According to PBEsol, a slab cut parallel to the (10-10) plane of Zr3C2N (roughly 8 Å in thickness, corresponding to a {211} face of the cubic parent) has an a-axis lattice constant of 3.278 angstrom, a b of 8.025 angstrom, a mean nearest-neighbor separation of 2.170 angstrom and a thickness between the outermost atoms of 7.140 angstrom. According to r²SCAN, Sn2GaCuO6 [R3, No. 146] has an a-axis lattice constant of 5.310 angstrom and a c lattice constant of 13.87 angstrom. According to HSE06, S_O (5-fold site) in PdCaO3 [Cmcm, No. 63] (1/30 substitution) has an a-axis lattice constant of 3.099 angstrom, a b of 9.961 angstrom, a c lattice constant of 7.366 angstrom, an average of the 2 shortest interatomic distances from the doping site of 2.211 angstrom and a lattice volume change on a per-atom basis of 2.360 %. According to r²SCAN, La2Pt3Sn [P63/mmc] has an a-axis lattice constant of 4.538 angstrom and a c lattice constant of 16.36 angstrom. According to r²SCAN, Si2CGe [Pmc21] has an a-axis lattice constant of 3.454 angstrom, a b of 6.090 angstrom and a c lattice constant of 11.43 angstrom. According to r2SCAN+rVV10, Mo2SSe2Te [Pmn21, No. 31] has an a-axis lattice constant of 3.325 angstrom, a b of 13.34 angstrom and a c lattice constant of 5.741 angstrom. According to r²SCAN, CaPbSn2O6 [Amm2] has an a-axis lattice constant of 3.809 angstrom, a b of 7.744 angstrom and a c lattice constant of 9.601 angstrom. According to HSE06, ZrTl2Cl4Br2 [C2/m, No. 12] has an a-axis lattice constant of 13.33 angstrom, a b of 7.245 angstrom, a c lattice constant of 7.622 angstrom, a theoretical density of 4.510 g/cm^3, a mean nearest-neighbor separation of 2.697 angstrom and a lattice parameter β (conventional cell) of 126.7 deg. According to r²SCAN, HgCd6S5Se2 [R3m, No. 160] has an a-axis lattice constant of 4.211 angstrom and a c lattice constant of 72.28 angstrom. According to r²SCAN, NiIr7Ge4 [C2/m, No. 12] has an a-axis lattice constant of 12.07 angstrom, a b of 3.883 angstrom, a c lattice constant of 8.357 angstrom, a theoretical density of 16.64 g/cm^3, a mean nearest-neighbor separation of 2.518 angstrom and a lattice parameter β (conventional cell) of 120.2 deg. At the PBEsol level, Fe substituting for Si in Co2Si [Pnma] (25% Fe) shows an a-axis lattice constant of 4.790 angstrom, a b of 3.684 angstrom, a c lattice constant of 7.028 angstrom, an average of the 10 shortest interatomic distances from the doping site of 2.400 angstrom and a lattice volume change on a per-atom basis of 0.819 %. At the r²SCAN level, alpha-Fe2O3 shows an a-axis lattice constant of 5.097 angstrom, a c lattice constant of 13.77 angstrom, a theoretical density of 5.136 g/cm^3, a mean nearest-neighbor separation of 1.967 angstrom and a minimum nearest-neighbour distance of 1.967 angstrom. As measured, Fe2O3 (R-3c) has a = 5.036, c = 13.751 Å (corundum-type alpha, hexagonal setting, powder XRD) and a density of 5.2 g/cm³ (hematite, 298 K). At the r²SCAN level, SnGeSe2 [P3m1, No. 156] shows an a-axis lattice constant of 4.062 angstrom and a c lattice constant of 21.66 angstrom. At the r2SCAN+D3(BJ) level, Nb3TeI7 [P3m1, No. 156] shows an a-axis lattice constant of 7.671 angstrom, a c lattice constant of 6.958 angstrom, a theoretical density of 6.062 g/cm^3, a mean nearest-neighbor separation of 2.809 angstrom and an average interlayer distance d of 6.958 angstrom. According to PBEsol, NiCo3 [P-6m2, No. 187] has an a-axis lattice constant of 2.456 angstrom, a c lattice constant of 7.948 angstrom, a theoretical density of 9.422 g/cm^3, a mean nearest-neighbor separation of 2.436 angstrom and an average distance d_avg from Ni to the 12 nearest atoms of 2.453 angstrom. According to HSE06, Ge_Bi (site 1 of 2) in V2Bi4O11 [P-1, No. 2] (1/8 substitution) has an a-axis lattice constant of 5.702 angstrom, a b of 5.924 angstrom, a c lattice constant of 8.315 angstrom, an average of the 7 shortest interatomic distances from the doping site of 2.263 angstrom and a lattice volume change on a per-atom basis of 2.135 %.